Computed values

* KYS2 (space group P63/mmc), on the lattice of RbYS2: DD-r2SCANH theoretical minimum direct band gap 4.842 eV
* Pb2MgN6C6O6 (space group R-3): MACE-MPA-0 (machine-learned potential) wavenumber of the lowest-lying optical phonon at the Brillouin zone centre (negative if imaginary) 39.23 1/cm
* Sc2Y (space group P6/mmm): HSE06 heat of formation 0.08 eV per atom
* In4NSbPAs (space group Cm), +1.5% uniaxial deformation along [010]: optB88-vdW energy relative to the unstrained structure 0.593 meV/atom, uniaxial stress (+ tensile, − compressive) 0.615 GPa
* MgLu2GeO6 (space group R3), -2.4% biaxial strain parallel to (0001): r2SCAN (remark: without LO-TO splitting) maximum zone-center phonon frequency (no LO-TO splitting) 719 1/cm
* LiNbO3-type ZnGeO3 (space group R3c): MACE-MPA-0 (machine-learned potential) heat of formation -1.63 eV per atom
* In3GaP3Bi (space group Pmm2): MS0 (remark: doubtful: it includes the strain energy of another functional's geometry) heat of formation -0.14 eV per atom
* In2CO (space group I-42d): r2SCAN (remark: doubtful: the gap is so narrow that the bands may be crossed or inverted) theoretical minimum direct band gap 0.206 eV
* BaCdOPo (space group P6_3mc): PBEsol atomic volume 28.6 Å³ per atom
* CaScP (space group P4/nmm): PBEsol DOS within ~0.2 eV of E_F 1.020 states/eV per atom, G_H 43.21 GPa, Hill Young's modulus E_H 105.5 GPa, C11 118.2 GPa, C12 30.80 GPa, C13 39.42 GPa
* CdSnN2 (space group I-42d): LAK atomic volume 16.3 Å³ per atom
* In3Al2P4N (space group Imm2): r2SCAN (remark: without LO-TO splitting) maximum zone-center phonon frequency (no LO-TO splitting) 480 1/cm
* W2Nb2Ge3Si5 (space group P4mm): r2SCAN+rVV10 heat of formation -0.26 eV per atom
* Cd2Hg3S3Se2 (space group Imm2), +2.4% biaxial strain in the (001) plane, other dimensions held: PBEsol (remark: doubtful: two programs disagree under PBEsol) energy relative to the unstrained structure 10.75 meV/atom
* MgZnTe2 (space group Pmc2_1): PBE0 theoretical bandgap 3.24 eV
* In2Ga3As3Sb2 (space group R3m), fixed In2Ga3P3Sb2 cell: MACE-MPA-0 (machine-learned potential) wavenumber of the lowest-lying optical phonon at the Brillouin zone centre (negative if imaginary) 25.37 1/cm
* hexagonal LiIO3, -0.8% biaxial strain parallel to (0001): r2SCAN wavenumber of the lowest-lying optical phonon at the Brillouin zone centre (negative if imaginary) 101.7 1/cm, lattice thermal conductivity (κ_xx + κ_yy + κ_zz)/3 at room temperature 2.442 W m⁻¹ K⁻¹, κ_ph(300 K) perpendicular to the c axis 2.360 W m⁻¹ K⁻¹, c-axis κ_lat at room temperature 2.607 W m⁻¹ K⁻¹, Tr(κ_L)/3 at room temperature with zero isotopic mass variance 2.447 W m⁻¹ K⁻¹ [expt.: unstrained LiIO3 (P63): thermal conductivity = 1.27 W/(m K) (in the basal plane, 300 K), thermal conductivity = 0.65 W/(m K) (along c, 298 K)]
* Cd4Se3Te (space group R3m): BEEF-vdW heat of formation -0.57 eV per atom
* MAX-phase V2CGe: PBEsol basal-plane ρ_e-ph at room temperature 20.44 μΩ·cm, phonon contribution to the c-axis resistivity at room temperature 29.11 μΩ·cm, electron-phonon coupling constant λ 0.442, electronic mean free path at room temperature 4.922 nm [expt.: resistivity = 21 μΩ cm (295 K), resistivity = 36 μΩ cm (300 K)]
* shandite-type Ni3In2Se2, -1.5% biaxial strain parallel to (11-20): r2SCAN ε_zz (z normal to the (11-20) plane) 1.482 %
* Rb3TaSeTe3 (space group R3m): PBEsol heat of formation -0.81 eV per atom
* SnSiO4 (space group I-4), -2.4% uniaxial deformation along [100]: PBEsol theoretical bandgap 3.27 eV
* TiVMoRuN2 (space group C2): optPBE-vdW DOS within ~0.4 eV of E_F 0.682 states/eV per atom, alloy formation enthalpy from the Imm2 parent compounds Ti2MoRuN2 and V2MoRuN2 -4.924 meV/atom
* GaAlB2P4 (space group Cm): PBEsol atomic volume 15.5 Å³ per atom
* ε-Ti2N, -2% biaxial strain parallel to (110): PBEsol wavenumber of the lowest-lying optical phonon at the Brillouin zone centre (negative if imaginary) 63.27 1/cm
* MgVGe (space group P4/nmm), at 2 GPa: HSEsol atomic volume 15.9 Å³ per atom
* CsMg4PAs2 (space group P4/mmm), 3 GPa: LDA wavenumber of the lowest-lying optical phonon at the Brillouin zone centre (negative if imaginary) 65.60 1/cm
* YRhAuCu (space group Pmmm): PBEsol polycrystalline longitudinal sound velocity 4.375 km s⁻¹, shear sound speed (polycrystalline) 2.235 km s⁻¹, Debye temperature (elastic) 293.1 K
* BaTiN2 (space group P4/nmm), fixed BaHfN2 cell: HSE06 theoretical minimum direct band gap 2.057 eV
* Zr2BS (space group P63/mmc): LDA atomic volume 15.7 Å³ per atom
* Ag2GeTeO6 (space group R3): HSE06 crystallographic density D_x 6.538 g/cm^3, average distance from each atom to its closest neighbor 2.003 Å, cell length a 5.117 Å, unit-cell edge length c 17.20 Å, ⟨d⟩ from the Ge site to its 6 NNs 1.905 Å
* NaGeAs (space group P6_3mc), fixed NaGeP cell: PBEsol theoretical minimum direct band gap 1.345 eV